Computed values

1. Al2TiO5 [Cmc21], Si substituting for Al (site 1 of 2), 1 in 12: HSE06 computed max. energy gap near E_F 3.743 eV, computed energy gap between occupied and unoccupied states 1.048 eV, total spin magnetic moment of the cell 1 μ_B, largest atomic spin magnetic moment 0.839 μ_B
2. Y5Ag [P4/mmm], (110) surface, 7.5 Å film: PBEsol electron work function 3.00 eV
3. As4O2SeS3 [Cm]: r²SCAN+D3(BJ) formation energy -0.47 eV per atom
4. RhIn2 [Fm-3m, cubic], (111) surface, d_slab = 14.5 Å: PBEsol electron work function 4.09 eV
5. gamma′-Ni3Al [Pm-3m], (311) surface, 4.2 Å film: PBEsol net magnetic moment μ 0.16 μB/atom
6. Zr3SiN [Cmcm, orthorhombic], In(Si) center, 1 out of 6: r2SCAN DOS near E_F (about ±0.4 eV) 0.470 states/eV per atom
7. Y2VO5 [C2/c, monoclinic], Cr(V) center, 1 out of 4: r2SCAN total spin magnetic moment of the cell 5 μ_B, largest atomic spin magnetic moment 1.589 μ_B
8. WMoS2Se2, sheet: r2SCAN cell length a 3.249 Å, b 5.629 Å, thickness between the outermost atoms 3.216 Å
9. inverse Heusler Mn2CoGa [F-43m], (110) surface, 6.0 Å film: HSE06 computed band gap 0.00 eV [measured: bulk Mn2CoGa (F-43m): band gap 0 eV (metallic, no gap)]
10. Ir3RhSn2 [Pmn21]: r2SCAN DOS near E_F (about ±0.4 eV) 0.553 states/eV per atom, ΔE_mix vs. Pnma Rh2Sn and Pnma Ir2Sn 3.043 meV/atom
11. PdAu3Sn6 [P2_1/c, monoclinic], (001) surface, d_slab = 19.2 Å: HSE06 computed band gap 0.00 eV
12. tetradymite-type Sb2SeTe2, Cl(Te) center, 1 out of 14: PBEsol+D3(BJ) computed energy gap between occupied and unoccupied states 0.000 eV
13. Ca2AlTaO6 [P21/c]: SevenNet-l3i5 (machine-learned potential) cell volume per atom 11.4 Å^3/atom
14. Hf4Ti4Ni3Pd [Pm]: HSE06 (remark: doubtful: it includes the strain energy of another functional's geometry) ΔE_mix vs. Pnma HfTiNi and Pnma HfTiPd 3.716 meV/atom
15. Cd2SnBr6 [C2/m, monoclinic], Sn(Cd) (q = 0) center, 36-atom supercell: r²SCAN+D3(BJ) mean outward relaxation of the nearest neighbours around the defect 0.177 Å, maximum change in position of a host atom 0.487 Å
16. Fe4Co4PtNi [Amm2, orthorhombic]: PBEsol cell volume per atom 11.3 Å^3/atom
17. BeZnTe2 [Cm, monoclinic], Cu(Zn) center (site 2 of 2), 1 out of 8: HSE06 (remark: doubtful: it includes the strain energy of another functional's geometry) substitutional energy 1.46 eV
18. Sr2Pt4Si3 [C2, monoclinic], Si(Pt) (q = 0) center (3-fold site), relative to the pure elements, supercell of 36 atoms: HSE06 (remark: doubtful: it includes the strain energy of another functional's geometry) defect formation energy 1.39 eV
19. HfTi3Mn2 [P4/mmm, tetragonal], (101) surface, d_slab = 11.4 Å: PBEsol mean distance to the closest neighbouring atom 2.518 Å, slab thickness between the outermost nuclei 10.30 Å, min. internuclear distance 2.345 Å
20. Ti2GeO6 [C222]: revTPSS (remark: doubtful) CBM effective mass 1.64 m₀
21. LaCrS3 [Pnma, orthorhombic], P(S) center (next to 2 Cr), 1 out of 24: WC total spin magnetic moment of the cell 23 μ_B, largest atomic spin magnetic moment 2.872 μ_B
22. PdAuIn2 [P4/mmm, tetragonal], Pt(Pd) center, 1 out of 8: r²SCAN+rVV10 DOS near E_F (about ±0.4 eV) 0.252 states/eV per atom
23. Hf2SiGe [P4/mmm, tetragonal]: r²SCAN-L cell volume per atom 19.5 Å^3/atom
24. Ag4CdGe2S7 [Cc, monoclinic], Ni(Ag) center (site 4 of 4), 1 out of 8: HSE06 computed max. energy gap near E_F 1.377 eV, computed energy gap between occupied and unoccupied states 1.377 eV, total spin magnetic moment of the cell 1 μ_B, largest atomic spin magnetic moment 0.939 μ_B